First-principles data

HSE03 predicts that Hf4N in Pm-3m, No. 221 (uniaxial strain ε = -2.25% along [001]) has an average DOS within approximately ±0.2 eV of the Fermi level of 0.820 states/eV per atom, an E_strained − E_unstrained of 5.423 meV atom⁻¹ and a stress along the uniaxial loading direction (positive for tension) of -4.277 GPa.

DFT (PBEsol) gives cubic perovskite CsHgF3 a volume of 19 Å³ per atom. As measured, it has a volume of 19.09 Å³/atom (diffraction).

GAM gives Si in Ia-3 (-2% biaxial strain in the (001) plane) a computed energy gap of 0.0 eV. When unstrained Si (Ia-3) is measured, the band gap is 0.03 eV (far-infrared transmission).

hybrid DFT (HSE06) predicts that Ir2Cd3 in P-3m1, No. 164 (remark: without LO-TO splitting) has a maximum zone-center phonon frequency (no LO-TO splitting) of 214 1/cm.

SevenNet-l3i5 (machine-learned potential) predicts that YScCuIn in F-43m, No. 216 (remark: without LO-TO splitting) has a maximum zone-center phonon frequency (no LO-TO splitting) of 152 1/cm.

hybrid DFT (HSE06) predicts that CrB in Cmcm, No. 63 (shear strain of +3.6% between the [100] and [010] directions) has an average DOS within approximately ±0.2 eV of the Fermi level of 0.412 states/eV per atom, an average Fermi velocity of 4.957 10⁵ m/s, an E_strained − E_unstrained of 8.156 meV atom⁻¹ and a shear stress τ of 9.069 GPa.

DFT (r2SCAN) predicts that LaTiAlGe2 in I-4m2, No. 119 (remark: doubtful) has a phonon-limited in-plane resistivity ρab at room temperature of 103.4 micro-ohm cm, a phonon-limited electrical resistivity ρc at room temperature of 79.33 micro-ohm cm, a λep of 0.314 and an electronic mean free path ℓ at room temperature of 4.327 nm.

evGW@r²SCAN gives Ca6Se3O2 in C2/m, No. 12 a computed Eg (direct) of 2.048 eV.

MS0 gives AgHg2TlSe2S2 in Cm, No. 8 a computed energy gap of 0.0 eV.

DFT (r2SCAN) gives BeCu2Br4 in I-42m, No. 121 a directional harmonic mean hole mass ⟨1/mh*⟩⁻¹ of 1.355 m_0.

rev-vdW-DF2 gives CsK2Br3 in Immm, No. 71 an enthalpy of formation of -2.0 eV per atom.

DFT (r2SCAN) predicts that Ti4N3 in Cmmm, No. 65 (uniaxial strain ε = -0.75% along [010]) has an average DOS within approximately ±0.2 eV of the Fermi level of 0.500 states/eV per atom, an E_strained − E_unstrained of 0.562 meV atom⁻¹ and a stress along the uniaxial loading direction (positive for tension) of -2.246 GPa.

OFR2 predicts that MoVCu2Ge4 in P4mm, No. 99 (remark: doubtful: it includes the strain energy of another functional's geometry) has an enthalpy of formation of -0.1 eV per atom.

DFT (r2SCAN) predicts that MgZnO2 in P4/mmm, No. 123 has an enthalpy of formation of -2.3 eV per atom.

PET-OMAD-S (machine-learned potential) predicts that BaCaLa2Cu in P4/mmm, No. 123 has a volume of 37 Å³ per atom.

DFT (r2SCAN) predicts that YSH in P-6m2, No. 187 has a cell parameter a of 3.745 angstrom, a c-axis length of 3.749 angstrom, a ρ_calc of 4.449 g cm⁻³ and a mean nearest-neighbour distance of 2.395 angstrom.

r²SCAN+D3(BJ) gives RbCuO2 in Cmcm, No. 63 an enthalpy of formation of -1.1 eV per atom.

DFT (PBEsol) predicts that La2Co2PbSi in P4mm (remark: without LO-TO splitting) has a maximum zone-center phonon frequency (no LO-TO splitting) of 314 1/cm.

hybrid DFT (HSE06) predicts that CaRhSiN in P4/nmm, No. 129 has a lowest optical-branch frequency at the BZ center (negative for an imaginary mode) of 99.75 1/cm.

DFT-LDA predicts that Au3InSb2 in I4/mmm, No. 139 (shear strain of +5.4% between the [100] and [001] directions) has an average DOS within approximately ±0.2 eV of the Fermi level of 0.426 states/eV per atom.

SCAN predicts that CaPdAuGa2 in I-4m2, No. 119 has an average DOS within approximately ±0.2 eV of the Fermi level of 0.406 states/eV per atom.

PET-MAD-S 1.6+D3(BJ) (machine-learned potential) predicts that HfTiSi2C4 in P3m1, No. 156 (remark: doubtful: the cell is unstable against strain in DFT) has a polycrystalline shear modulus in the Voigt-Reuss-Hill approximation of 71.31 GPa, a Hill Young's modulus EH of 188.4 GPa, a stiffness matrix element C11 of 322.8 GPa, a stiffness matrix element C12 of 101.5 GPa, a stiffness matrix element C13 of 92.13 GPa and a stiffness matrix element C33 of 361.9 GPa.

DFT (PBEsol) predicts that Pt5Li in P4/mmm, No. 123 has an enthalpy of formation of -0.1 eV per atom.

r²SCAN+SOC gives Lu4S in R-3m an average DOS within approximately ±0.2 eV of the Fermi level of 1.020 states/eV per atom.

LAK predicts that Y4AsSb3 in Cmmm (remark: doubtful: it includes the strain energy of another functional's geometry) has an enthalpy of formation of -1.3 eV per atom.

hybrid DFT (HSE06) gives Hf3ZrS2 in P-3m1, No. 164 a volume of 19 Å³ per atom.

TM predicts that Si3Ge2Sn in I-4m2, No. 119 (at 3 GPa) has a volume of 22 Å³ per atom.

DFT (r2SCAN) predicts that HfTaCd in P4/nmm, No. 129 has a volume of 20 Å³ per atom.

DFT-LDA gives Hf3W3Ge2Si in P-62m a computed energy gap of 0.0 eV.

DFT (r2SCAN) predicts that InAlPAs in Pmm2, No. 25 (under biaxial strain of +2% in the (001) plane) has a computed Eg (direct) of 1.519 eV.

rMS-RPBEl predicts that Hf2PdCu in P4/mmm, No. 123 has an average DOS within approximately ±0.2 eV of the Fermi level of 0.866 states/eV per atom and an average Fermi velocity of 3.477 10⁵ m/s.

r²SCAN+D3(BJ) gives Ta2WVS8 in Pmm2, No. 25 a volume of 19 Å³ per atom.